First-principles data

[PBE+D3(BJ)] ordered PtS₀.₅Se₁.₅ (C2/m): average DOS within approximately ±0.4 eV of the Fermi level = 0.216 states/eV per atom, energy relative to the Pm ordering = 0.786 meV per atom
[r2SCAN meta-GGA] TiO₂ (P4₂/nmc): D_calc = 4.494 g/cm^3, average nearest-neighbor distance ⟨dNN⟩ = 1.884 Å, lattice parameter a = 3.367 Å, lattice constant c = 5.205 Å, ⟨d⟩ from the Ti site to its 4 NNs = 1.884 Å [observed: TiO2 (rutile, P42/mnm): density = 4260 kg/m³ (298 K)]
[r2SCAN meta-GGA] Zn₃SeTe₂ (P3m1): electron band mass = 0.13 m_0
[SevenNet-l3i5 (machine-learned potential)] SrZrI₂ (P3̄m1): bulk elastic modulus = 42 GPa
[DFT (PBEsol)] GaAlS₃ (Cm): S-site bond distance averaged over the first neighbor shell = 2.373 Å
[DFT (PBEsol)] ordered WSi₁.₅Ge₀.₅ (Amm2): average volume per atom = 13.8 Å^3/atom
[DFT-LDA] TaMoTe₄, isolated sheet: average DOS within approximately ±0.2 eV of the Fermi level = 0.739 states/eV per atom
[SevenNet-l3i5 (machine-learned potential)] CdMnTe2 (P4/mmm) (remark: not the ground state): bulk elastic modulus = 51 GPa [observed: Cd0.5Mn0.5Te (alloy, zincblende, F-43m): bulk modulus = 40 GPa (ultrasonic)]
[DFT (PBEsol)] anti-Ruddlesden-Popper Sr4Sb2O (I4/mmm): computed direct gap Eg,dir = 0.985 eV
[DFT (PBEsol)] cubic BaZrO₃, (110)-plane biaxial strain: +1% (remark: without LO-TO splitting): maximum zone-center phonon frequency (no LO-TO splitting) = 495 1/cm [observed: unstrained BaZrO3 (cubic perovskite, Pm-3m): highest zone-centre phonon = 516 cm⁻¹ (single crystal, infrared reflectivity with Kramers-Kronig analysis)]
[MACE-MPA-0 (machine-learned potential)] rock-salt HgS (Fm3̄m), at the lattice parameters of CdS: polycrystalline longitudinal sound velocity = 3.522 km s⁻¹, aggregate shear-wave velocity VS = 1.557 km s⁻¹, θD from elastic constants = 190.1 K [observed: unstrained HgS (cinnabar, P3121): longitudinal speed of sound = 2.4 km/s, transverse speed of sound = 1.27 km/s; unstrained HgS (phase not stated): Debye temperature = 152 K (calorimetric, extrapolated to 0 K)]
[r2SCAN meta-GGA] Pt₂In₃ (P3̄m1) (remark: doubtful: it includes the strain energy of another functional's geometry): E_f = -0.59 eV per atom
[PET-OMAD-S (machine-learned potential)] Ti2SiGe (Pmmm), -0.5% biaxial strain in the (001) plane: average volume per atom = 14.8 Å^3/atom
[SevenNet-0 (machine-learned potential)] Pd₂CoNi (P6̄m2): bulk elastic modulus = 156 GPa
[LDA (VWN)] Hf5TiC2N4 (P-3m1): average DOS within approximately ±0.4 eV of the Fermi level = 0.272 states/eV per atom
[DFT (PBE)] HfV (Pm3̄m) (remark: not the ground state): D_calc = 10.40 g/cm^3, average nearest-neighbor distance ⟨dNN⟩ = 2.876 Å, lattice parameter a = 3.321 Å, ⟨d⟩ from the Hf site to its 8 NNs = 2.876 Å